DFT results

Compound; Space group; Case; Method; Remark; Theoretical band gap [eV]; measured
WMoS2Se2; Pmc21; sheet, 1 layer; vdW-DF3-opt2; -; 1.61; WMoS2Se2 (alloy, P63/mmc): optical gap = 1.74 eV (nanostructure, UV-Vis absorbance)
Cs2Sb (010) surface; Pnma; t_film = 9.5 Å; HISS; doubtful: the gap is so narrow that the bands may be crossed or inverted; 0.13; -
MgZr3Rh4; R-3m; (11-20) surface, 9.1 Å film; HSE; -; 0.00; -
In2TeS4; I4/m; -; HSE; -; 2.49; -
HfNb2Mo (110) surface; P4/mmm; t_film = 9.1 Å; r2SCAN+SOC; -; 0.00; -
SrCaI4; P2/m; isolated sheet, thickness of 2 layers; HSE06+D3; -; 4.95; -
CdZn4Se4Te (100) surface; I-4m2; t_film = 4.1 Å; HSE; -; 2.85; -
digallium tritelluride; Cc; -; M06-HF; -; 6.20; Ga2Te3 (F-43m): band gap = 1.1 eV (298 K)
AlBNP; P3m1; -; HSE; -; 2.12; -
RuIr; P-6m2; (11-20) surface, 6.8 Å film; r²SCAN; -; 0.00; -
SrMgAg5; I-4m2; (100) surface, 3.6 Å film; HSE; -; 0.00; -
Mg2Zn3Al2; -; (010) thin film, ~10 Å thick, indexed on the ordered crystal's axes; HSE; -; 0.00; -
WCo; R-3m; (10-10) surface, 3.9 Å film; r²SCAN; -; 0.00; -
MgCd4Se2Te3; R3m; -; HSE; -; 1.19; -
CaSb; P6_3/mmc; -; BEEF-vdW; -; 0.00; -
Ti13Ni2 (110) surface; P-1; t_film = 8.3 Å; vdW-DF2; -; 0.00; -